At the DFT-PBEsol level, YIn2Cu3O6 [C2/m] shows a cell parameter a of 5.839 Å, a lattice parameter b of 10.11 Å, a length of lattice vector c of 6.052 Å, a mass density of 5.943 g/cc, an average nearest-neighbor distance of 1.914 Å and a lattice parameter β (conventional cell) of 108.8 degrees.

At the PBE+D3(BJ) level, HfPtSe4 [P2/m] (+3% biaxial strain in the (100) plane) shows a cell parameter a of 5.699 Å, a lattice parameter b of 3.855 Å, a length of lattice vector c of 6.294 Å, a mass density of 8.285 g/cc, an average nearest-neighbor distance of 2.588 Å and a min. Hf–1NN distance of 2.670 Å.

According to r²SCAN+D3(BJ), 1T-TiSe2 (pressurized to 3 GPa) has a cell parameter a of 3.490 Å, a length of lattice vector c of 5.783 Å, a mass density of 5.601 g/cc, an average nearest-neighbor distance of 2.527 Å, a min. Ti–1NN distance of 2.527 Å and a first-shell Ti bond distance (max.) of 2.527 Å. Measurements on TiSe2 (CdI2 type, P-3m1) at ambient pressure find a = 3.541, c = 5.986 Å. Measurements on TiSe2 (hexagonal, P-3m1) at ambient pressure find a density of 5.26 g/cm³.

According to DFT-PBEsol, YLuSi2O7 [C2] (pressurized to 3 GPa) has a cell parameter a of 6.778 Å, a lattice parameter b of 8.800 Å, a length of lattice vector c of 4.704 Å, a mass density of 5.220 g/cc, an average nearest-neighbor distance of 1.734 Å and a min. O–1NN distance of 1.625 Å.

According to DFT-r2SCAN, ThCu2Sn2 [P4/nmm] has a cell parameter a of 4.441 Å, a length of lattice vector c of 10.54 Å, a mass density of 9.533 g/cc and an average nearest-neighbor distance of 2.715 Å.

According to DFT (LDA), CuMn7C2 [P4/mmm] (remark: doubtful) has a cell parameter a of 5.228 Å, a length of lattice vector c of 3.691 Å, a mass density of 7.772 g/cc and an average nearest-neighbor distance of 1.999 Å.

At the DFT-PBE level, L12-ordered PtFe3 shows a cell parameter a of 3.746 Å, a mass density of 11.46 g/cc and an average nearest-neighbor distance of 2.649 Å. In experiments on it, a = 3.76 Å (cP4).

At the DFT-PBEsol level, Ge7Si [P3m1] shows a cell parameter a of 3.977 Å, a length of lattice vector c of 13.05 Å, a mass density of 4.981 g/cc and an average nearest-neighbor distance of 2.434 Å.

According to DFT-PBEsol, SbInNi2O6 [R3] has a cell parameter a of 5.204 Å, a length of lattice vector c of 13.98 Å, a mass density of 6.837 g/cc, an average nearest-neighbor distance of 2.019 Å, a min. In–1NN distance of 2.114 Å and a first-shell In bond distance (max.) of 2.268 Å. In experiments on it, a = 5.216, c = 14.014 Å (ordered corundum derivative (Ni3TeO6 type), powder, hexagonal setting, quoted from earlier experiment).

According to DFT-r2SCAN, brannerite-type ZnV2O6 (uniaxial [010] strain of -3.6%) has a cell parameter a of 9.443 Å, a lattice parameter b of 3.371 Å, a length of lattice vector c of 6.781 Å, a mass density of 4.349 g/cc, an average nearest-neighbor distance of 1.739 Å and a min. V–1NN distance of 1.668 Å. As measured, ZnV2O6 (monoclinic ambient phase, C2/m) has a = 9.265, b = 3.524, c = 6.589 Å (300 K, powder XRD, on the paper's own axes). As measured, unstrained ZnV2O6 (C2) has a density of 4.38 g/cm³ (single crystal, X-ray density).

According to DFT-r2SCAN, Ag2Nb3S6Te [Amm2] ((001)-plane biaxial strain: +3%) has a cell parameter a of 8.468 Å, a lattice parameter b of 10.27 Å, a length of lattice vector c of 5.676 Å, a mass density of 5.479 g/cc, an average nearest-neighbor distance of 2.521 Å and a min. Ag–1NN distance of 2.667 Å.

At the DFT-PBE level, WVC2 [Pmm2] shows a cell parameter a of 2.778 Å, a lattice parameter b of 2.880 Å, a length of lattice vector c of 4.981 Å, a mass density of 10.79 g/cc and an average nearest-neighbor distance of 2.158 Å.

At the DFT-r2SCAN level, Sr2HfZrO6 [Fm-3m] (pressurized to 3 GPa) shows a cell parameter a of 8.211 Å, a mass density of 6.491 g/cc, an average nearest-neighbor distance of 2.216 Å and an avg. NN distance at the Zr site (6 neighbors) of 2.064 Å.

At the rev-vdW-DF2 level, Pb2BiTaO6 [Pmm2] shows a cell parameter a of 3.941 Å, a lattice parameter b of 7.973 Å, a length of lattice vector c of 5.397 Å, a mass density of 8.814 g/cc and an average nearest-neighbor distance of 2.095 Å.

According to DFT-r2SCAN, Ag5CuSn2 [Pm] (+1.6% biaxial strain in the (001) plane) has a cell parameter a of 5.149 Å, a lattice parameter b of 4.802 Å, a length of lattice vector c of 5.911 Å, a mass density of 9.548 g/cc, an average nearest-neighbor distance of 2.887 Å and a min. Ag–1NN distance of 2.851 Å.

According to DFT-PBE, Na4AsBr [I4/mmm] ((001)-plane biaxial strain: -1%) has a cell parameter a of 6.617 Å, a length of lattice vector c of 7.807 Å, a mass density of 2.398 g/cc, an average nearest-neighbor distance of 3.047 Å, a min. As–1NN distance of 3.047 Å and a first-shell As bond distance (max.) of 3.047 Å.